First-principles data

crystal, symmetry, system, functional, remark, result, observed
YZnGa, P63mc, -, DFT (r2SCAN), -, formation energy -0.7 eV/atom, -
BaCa3Se4, P63/mmc, -, MACE-MPA-0 (machine-learned potential), -, lowest optical phonon frequency at Γ (imaginary shown as negative) 30.00 cm^-1, -
MgCu2HfTe4, I-42m, -, AK13, doubtful, ⟨ε_∞⟩ 7.808; n_∞ (orientational average) 2.794, -
AlB4N5, R3m, under 5 GPa, hybrid DFT (HSE06), -, calculated E_g 4.2 eV, -
cobaltite (cobalt arsenic sulfide), -, -, DFT (LDA), -, calculated E_g 0.8 eV, "band gap = 0.75 eV (cobaltite, 298 K)"
HfGeO4, Cmmm, at 5 GPa, DFT (r2SCAN), -, V/N 11 Å³ per atom, HfGeO4 (I41/a) at ambient pressure: volume = 10.34 Å³/atom (diffraction)
MgHg2Zn3Te6, P3m1, -, DFT-PBEsol, -, average electron effective mass 0.04 m_0, -
Cs2LiGaCl6, P-3m1, -, DFT-PBEsol, -, Debye characteristic temperature from elastic data 160.2 K, -